Calculations on BaSrTi2O6 (barium strontium titanium oxide) (R3m, #160) with DFT-LDA yield a calculated maximum gap around the Fermi energy of 2.037 eV and a calculated energy gap between occupied and unoccupied states of 2.037 eV. Measurements on BaSrTi2O6 (alloy, Pm-3m) find a band gap of 3.46 eV (film, optical absorption edge).
With DFT (PBEsol), we obtain for a Cl_{Se} center in Cd3Se2Te (Cmc21, #36) (1 out of 12) a calculated maximum gap around the Fermi energy of 0.564 eV and a calculated energy gap between occupied and unoccupied states of 0.000 eV.
With DFT (PBE), we obtain for WMoSeTe3 (P3m1, #156) a calculated maximum gap around the Fermi energy of 0.625 eV and a calculated energy gap between occupied and unoccupied states of 0.625 eV.
With DFT (PBEsol), we obtain for a La_{Mg} center in ordered Mg0.5Zn0.5O (P4/mmm, #123) (1 out of 8) a calculated maximum gap around the Fermi energy of 1.247 eV and a calculated energy gap between occupied and unoccupied states of 0.000 eV. When Mg0.5Zn0.5O (alloy) is measured, the band gap is 4.5 eV (film).
With PBE+D3(BJ), we obtain for a Cl_{S} center (site 4 of 5) in Hf2ZrS5Se (P3m1, #156) (1 out of 20) a calculated maximum gap around the Fermi energy of 0.558 eV and a calculated energy gap between occupied and unoccupied states of 0.000 eV.
Calculations on Cd substituting for Na (4-fold site) in Na6PbO5 (I4mm) (16.7% Cd) with PBE0 yield a calculated maximum gap around the Fermi energy of 1.128 eV and a calculated energy gap between occupied and unoccupied states of 0.000 eV.
Calculations on Mn substituting for Zn (site 2 of 4) in MgCdZn4O6 (P3m1) (25% Mn) with PBE0 (remark: doubtful: the step to a band edge, which was taken from another method's bands, may not hold here) yield a calculated maximum gap around the Fermi energy of 0.788 eV and a calculated energy gap between occupied and unoccupied states of 0.788 eV.
Calculations on a Te_{Se} center in Pb3S2Se (P-3m1, #164) (1 out of 4) with HSEsol yield a calculated maximum gap around the Fermi energy of 0.383 eV and a calculated energy gap between occupied and unoccupied states of 0.383 eV.
With DFT (PBE), we obtain for a neutral Te vacancy in CdTe (P3m1) (36-atom cell) a calculated maximum gap around the Fermi energy of 1.032 eV and a calculated energy gap between occupied and unoccupied states of 1.032 eV. In experiments on undoped CdTe (F-43m), the band gap is 1.45 eV (298 K).
Calculations on a neutral V_{N} center (next to 1 Ga and 3 In) in In3AlGa2N6 (indium aluminum gallium nitride) (P31m, #157) (calculated in a cell of 36 atoms) with DFT (PBE) yield a calculated maximum gap around the Fermi energy of 1.515 eV and a calculated energy gap between occupied and unoccupied states of 0.000 eV.
With r2SCAN meta-GGA, we obtain for a Hf_{Y} center in YScIn2N4 (yttrium scandium indium nitride) (Pmmm, #47) (1 out of 4) a calculated maximum gap around the Fermi energy of 0.628 eV and a calculated energy gap between occupied and unoccupied states of 0.000 eV.
With rSCAN, we obtain for AlBN2 (R3m, #160) a calculated maximum gap around the Fermi energy of 3.814 eV and a calculated energy gap between occupied and unoccupied states of 3.814 eV.
Calculations on a neutral V_{Ti} center in BaTiO3 (barium titanium oxide) (Cmm2, #35) (30-atom simulation cell, +2.4% equibiaxial strain parallel to (110)) with DFT (PBE) yield a calculated maximum gap around the Fermi energy of 2.240 eV and a calculated energy gap between occupied and unoccupied states of 0.000 eV. In experiments on undoped BaTiO3 (P4mm), the band gap is 3.3 eV.
Calculations on a Mg_{Zn} center in defect chalcopyrite ZnIn2Se4 (biaxial ε_∥ = +0.75% on (001), doping level 1/5) with HSE06@PBE yield a calculated maximum gap around the Fermi energy of 1.857 eV and a calculated energy gap between occupied and unoccupied states of 1.857 eV. In experiments on undoped ZnIn2Se4 (defect chalcopyrite, I-4), the band gap is 1.82 eV (photoelectric).
With PBE0, we obtain for Ga5AlPAs5 (Pm, #6) a calculated maximum gap around the Fermi energy of 2.108 eV and a calculated energy gap between occupied and unoccupied states of 2.108 eV.
With PBE+D3, we obtain for Ge substituting for B in AlBAs2 (R3m) (1 in 7) a calculated maximum gap around the Fermi energy of 0.252 eV and a calculated energy gap between occupied and unoccupied states of 0.000 eV.
Calculations on a neutral V_{O} center (2-fold site) in Au2O3 (gold oxide) (Fdd2, #43) (calculated in a cell of 30 atoms) with HSE06@PBE yield a calculated maximum gap around the Fermi energy of 1.794 eV and a calculated energy gap between occupied and unoccupied states of 1.794 eV.
Calculations on a Sn_{Ga} center in zinc blende GaN (1 out of 16) with DFT (PBEsol) yield a calculated maximum gap around the Fermi energy of 1.336 eV and a calculated energy gap between occupied and unoccupied states of 0.000 eV. In experiments on undoped GaN (zincblende, F-43m), the band gap is 3.3 eV (0 K, direct).
With DFT (PBE), we obtain for As substituting for Te (next to 3 Bi and 3 Sb) in a sheet of GeBiSbTe4 (25% As) a calculated maximum gap around the Fermi energy of 0.585 eV and a calculated energy gap between occupied and unoccupied states of 0.000 eV.
Calculations on a neutral Sb vacancy in BiSbSeTe2 (P-1) (30-atom cell) with rev-vdW-DF2 yield a calculated maximum gap around the Fermi energy of 0.416 eV and a calculated energy gap between occupied and unoccupied states of 0.000 eV.
With HSE06@PBE, we obtain for a P_{O} center (site 3 of 3) in brownmillerite-type Sr2In2O5 (5% P-doped) (remark: doubtful) a calculated maximum gap around the Fermi energy of 1.260 eV.
Calculations on ordered MoS1.5Se0.5 (P-3m1, #164) with HSE06@PBE yield a calculated maximum gap around the Fermi energy of 1.052 eV and a calculated energy gap between occupied and unoccupied states of 1.052 eV. In the lab, MoS1.5Se0.5 (alloy, P63/mmc) shows an optical gap of 1.79 eV (1 layer, photoluminescence).
Calculations on LuBi2O4Cl (P4/mmm) with r²SCANh yield a calculated maximum gap around the Fermi energy of 2.515 eV and a calculated energy gap between occupied and unoccupied states of 2.515 eV.
Calculations on a Cu_{Cd} center (next to 4 S) in HgCd2S2Se (P3m1, #156) (1 out of 8) with HSE06 hybrid DFT yield a calculated maximum gap around the Fermi energy of 0.932 eV and a calculated energy gap between occupied and unoccupied states of 0.000 eV.